{"compound": "Mg2TiSiO6", "space_group": "R3", "method": "MACE-MPA-0 (machine-learned potential)", "wavenumber of the lowest-lying optical phonon at the Brillouin zone centre (negative if imaginary) [cm-1]": 218.1}
{"compound": "monoclinic MgCuO₂", "space_group": "Pm", "method": "SevenNet-0 (machine-learned potential)", "K0 [GPa]": 99}
{"compound": "orthorhombic ordered Sn₀.₇₅Ge₀.₂₅O₂", "space_group": "Pmmm", "system": "-1.5% (001) biaxial strain", "method": "HSE06@PBE", "calculated Eg [eV]": 2.90}
{"compound": "monoclinic Zr₃Si₃N₈", "space_group": "C2", "method": "MACE-MPA-0 (machine-learned potential)", "volume per atom [Å³/atom]": 12.2}
{"compound": "rhombohedral YScB₂O₆", "space_group": "R3̄", "method": "GGA-PBE", "a [angstrom]": 4.893, "lattice parameter c [angstrom]": 16.07, "crystal density [g/cc]": 3.760, "mean NN distance [angstrom]": 1.553, "d_min(Sc–first shell) [angstrom]": 2.134, "maximum first-shell bond length around scandium [angstrom]": 2.134}
{"compound": "cubic ordered Al₀.₇₅Ga₀.₂₅N", "space_group": "Pm3̄m", "system": "at a pressure of 8 GPa", "method": "revPBE", "calculated Eg [eV]": 1.92, "measured": "Al0.75Ga0.25N (alloy, wurtzite, P63mc): band gap = 5.25 eV (film, 300 K, deep-UV photoluminescence)"}
{"compound": "tetragonal HfNi₁₂Ga₃", "space_group": "P4/mmm", "method": "r²SCAN", "remark": "doubtful", "density of states N(E) averaged over approximately EF ± 0.4 eV [states/eV per atom]": 0.601, "spin polarization near EF [%]": -45.31}
{"compound": "wurtzite ZnS", "space_group": "P63mc", "system": "+2% biaxial strain in the (10-10) plane, other dimensions held", "method": "Stillinger-Weber (force field)", "strain energy [meV atom⁻¹]": 7.586, "⟨σ∥⟩ (tension positive) [GPa]": 2.950}